Calculated properties

TiPdPtGa (F-43m) by HSE12s (remark: without LO-TO splitting) => top zone-centre optical mode 219 1/cm
BeAlSiPN2 (Cc) by HSE06 (remark: doubtful: it includes the strain energy of another functional's geometry) => E_mix (ref. BeAlSiN3 and BeAlSiP3, both Cc) 215.5 meV/atom
LuCoPO (P4/nmm, No. 129) by LDA => total magnetic moment per atom 0.11 μB per atom
La2YScO6 (P1, No. 1) by HSE06 => E_form -3.63 eV atom⁻¹
ordered In0.5Ga0.5Te (P3m1, No. 156), (0001) in-plane biaxial strain of +2.4%, no out-of-plane cell relaxation by rVV10 => lowest optical phonon frequency at Γ (imaginary shown as negative) 16.06 1/cm
MgCd2Zn3Se6 (Cm, No. 8) by PBEsol (remark: without LO-TO splitting) => top zone-centre optical mode 299 1/cm
ScSe (P6_3mc, No. 186) by rSCAN => volume 27.2 Å³/atom [measured: ScSe (Fm-3m): volume = 20.09 Å³/atom (diffraction)]
ordered ScNbSn0.75Ge0.25 (I4mm, No. 107) by vdW-DF3-opt1 => E_form -0.51 eV atom⁻¹
H5NBr2 (Imm2, No. 44), under 2 GPa by HSE06+D3 (remark: without LO-TO splitting) => top zone-centre optical mode 3298 1/cm
Au6Sn2BiSb3 (Amm2, No. 38) by MACE-MPA-0 (machine-learned potential) => Hill shear modulus 11.63 GPa, E_Hill 32.95 GPa, highest Γ-point phonon frequency of the simulation cell 111.3 1/cm, E_mix (ref. Au3SnSb2 and Au3SnBi2, both I4/mmm) 4.024 meV/atom, VRH Poisson's ratio 0.416, polycrystalline longitudinal sound velocity 2.681 km s⁻¹
Cs2K2OAt2 (I4/mmm, No. 139) by HSE06 => volume 43.1 Å³/atom
BAl2N3 (Cc, No. 9) by r2SCAN+SOC => calculated bandgap energy 3.55 eV
YLu2F3Br6 (C2/m, No. 12), uniaxial ε_[001] = +1%, ε⊥ = 0 by rVV10 => lowest optical phonon frequency at Γ (imaginary shown as negative) 39.81 1/cm
ordered Hg0.8Zn0.2S0.8Te0.2 (Imm2, No. 44) by BEEF-vdW => volume 28.1 Å³/atom
K2RbTlI4 (P2/m, No. 10) by r2SCAN => calculated bandgap energy 3.92 eV
Y3PdAg2 (P4/mmm, No. 123) by r2SCAN+SOC => electronic DOS in a window of about ±0.2 eV centered on the Fermi energy 0.673 states/eV per atom
Fe3Co2 (Fmmm, No. 69) by PBEsol+SOC => electronic DOS in a window of about ±0.4 eV centered on the Fermi energy 0.946 states/eV per atom, largest atomic spin magnetic moment 2.539 Bohr magnetons, maximum absolute local orbital moment 0.070 Bohr magnetons
ordered Hg0.8Cd0.2Se0.4Te0.6 (Imm2, No. 44), -1% biaxial strain parallel to (010) by r2SCAN => strain energy per atom 1.399 meV/atom, mean in-plane stress σ∥ (positive = tensile) -0.682 GPa
KCuS (Cmcm, No. 63) by SevenNet-l3i5 (machine-learned potential) => lowest optical phonon frequency at Γ (imaginary shown as negative) 59.36 1/cm
Ba2Sn3PbO6 (P1) by PBEsol => electron band mass 0.71 m0
ordered CuIn0.5Al0.5Se1.5S0.5 (P1, No. 1) by PET-MAD-S 1.6 (machine-learned potential) => transverse sound velocity vt of the polycrystalline aggregate 2.242 km s⁻¹, elastic Debye temperature θD 266.2 K
CuAgAl2C2O2Cl8 (P1), -1.5% uniaxial strain along [010] by DD-RSH-CAM => calculated Eg (direct) 8.373 eV
Ca2La2Rh (P4/mmm, No. 123) by r2SCAN => E_form -0.33 eV atom⁻¹
Mo2GaC MAX phase (P6_3/mmc, No. 194) by r2SCAN (remark: without LO-TO splitting) => top zone-centre optical mode 611 1/cm